Calculated properties

formula	space group	case	functional	remark	atomic volume [A^3/atom]	experimental value
ScCdInO₄	R3m	pressure: 5 GPa	PBEsol	-	13	-
Hf₃TiN₄	Pmm2	-	r²SCAN	-	11	-
WCrN₂	P-3m1	-	SevenNet-0 (machine-learned potential)	-	9	-
Si2CGe	P3m1	-	PBE	-	16	-
2H-WSe2	P63/mmc	-	LDA	-	19	volume 20.26 Å³/atom (diffraction)
Li₂Co₉In₃C₄	P6/mmm	-	PBE	-	13	-
GeSi₃O₈	P312	ordering with P312 symmetry, 38% of pairs unlike	SevenNet-0+D3(BJ) (machine-learned potential)	-	16	-
GaAlP2	Pmn21	-3% biaxial strain in the (001) plane	PET-OMAD-S+D3(BJ) (machine-learned potential)	-	19	-
Sn3Ge7	R3m	-	PBE	-	28	-
In₂GaAl₄P₇	Imm2	+0.5% (001) biaxial strain	PBE	-	22	-
In₃Ga₂AlP₆	Cm	+2.25% (001) biaxial strain	LDA	-	23	-
PbZnH₄	P4/mmm	-	PBEsol	doubtful: it relaxed to a cell whose proportions differ from the given one's by over 8%	11	-
PbCuPF	P4/mmm	-	PBE	-	20	-
Pb2SnZr3O9	P-3m1	-	SevenNet-0 (machine-learned potential)	-	15	-
ScInN₂	R-3m	+3.6% (0001) biaxial strain	PBEsol	-	12	-
CaAl2SnO6	R32	at 5 GPa	PBEsol	-	10	-
RbCr2O6	Fd-3m	-	PET-OMat-S (machine-learned potential)	-	13	-
Ti₂SeS	P-6m2	-	PBE	-	16	-
fcc Ti	-	-	LDA	-	16	Ti (P63/mmc): volume 17.66 Å³/atom (diffraction)
Ti₂N₂O	Cmc2₁	-	PET-OMat-S (machine-learned potential)	-	17	-
TiWC	P3m1	-	PET-MAD-S 1.6 (machine-learned potential)	-	12	-
Ti2NbN3	Pmmn	-	rev-vdW-DF2	-	10	-
Li₃TaSe₂Te₂	Cmm2	-	PET-OMat-S (machine-learned potential)	-	34	-
Mg₂PI	P3m1	-	PBE+D3(BJ)	-	29	-